According to MS2, Cr3B4 [Immm, orthorhombic] has a lattice constant a of 2.946 Å, a lattice constant b of 2.983 Å and a lattice constant c of 12.804 Å. When it is measured, a = 2.949, b = 2.992 Å (powder, X-ray diffraction, on the paper's own axes). At the vdW-DF-cx level, SrGe2 [P-3m1] shows a lattice constant a of 4.118 Å and a lattice constant c of 5.076 Å. In experiments on it, a = 4.104, c = 5.165 Å (experimental value quoted from Evers et al.). According to HSEsol, CsYTe3O8 [R-3, rhombohedral] has a lattice constant a of 7.244 Å and a lattice constant c of 28.777 Å. Experiment gives CsYTe3O8 (R-3) a = 7.377, c = 28.933 Å (298 K, diffraction). At the revPBE+D3 level, ErBiW2O9 [Pnma] shows a lattice constant a of 32.029 Å, a lattice constant b of 5.653 Å and a lattice constant c of 3.954 Å. Experiment gives it a = 32.112, b = 5.64, c = 3.958 Å (293 K, diffraction, on the paper's own axes). According to PBE+D3, YB6 [Pm-3m, cubic] has a lattice constant a of 4.067 Å. As measured, it has a = 4.102 Å (CaB6 type, single crystal, X-ray diffraction). According to r2SCAN-L, SiS2-type BeBr2 has a lattice constant a of 5.700 Å, a lattice constant b of 10.627 Å and a lattice constant c of 5.560 Å. As measured, it has a = 5.569, b = 10.405, c = 5.543 Å (diffraction, on the paper's own axes). According to optB88-vdW, Ca4GdO(BO3)3 [Cm] has a lattice constant a of 8.088 Å, a lattice constant b of 16.057 Å, a lattice constant c of 3.550 Å and a cell angle β of 101.14 degrees. Measurements on Ca4GdO(BO3)3 (Cm) find a = 8.105, b = 16.032, c = 3.56 Å (295 K, powder XRD, on the paper's own axes). At the rev-vdW-DF2 level, orthopyroxene-type MnGeO3 shows a lattice constant a of 5.485 Å, a lattice constant b of 19.367 Å and a lattice constant c of 9.276 Å. Measurements on MnGeO3 (Pbca) find a = 5.477, b = 19.267, c = 9.248 Å (diffraction, on the paper's own axes).